Li2Pd2PtSN8 (space group C2/m, no. 12) | DFT (PBE) | cell volume per atom 11 Å^3/atom
AlB3N3P (space group Pmm2, no. 25) | GFN1-xTB (tight binding) | cell volume per atom 12 Å^3/atom
Li2TaNbO6 (space group R3, no. 146), +1% (11-20) biaxial strain | CHGNet 0.3.0 (machine-learned potential) | cell volume per atom 11 Å^3/atom
TiNbGe4 (space group F222, no. 22) | PET-OMAD-S (machine-learned potential) | cell volume per atom 16 Å^3/atom
Ba3Zr2HfO9 (space group P4/mmm, no. 123) | DFT (PBEsol) | cell volume per atom 15 Å^3/atom
Ni6PSn2 (space group P-62m, no. 189) | MACE-MPA-0 (machine-learned potential) | cell volume per atom 13 Å^3/atom
α-GeTe | WC | cell volume per atom 27 Å^3/atom [expt.: GeTe (Fm-3m): volume 27.27 Å³/atom (diffraction)]
spinel HgCr2S4 | PET-OMat-S (machine-learned potential) | cell volume per atom 20 Å^3/atom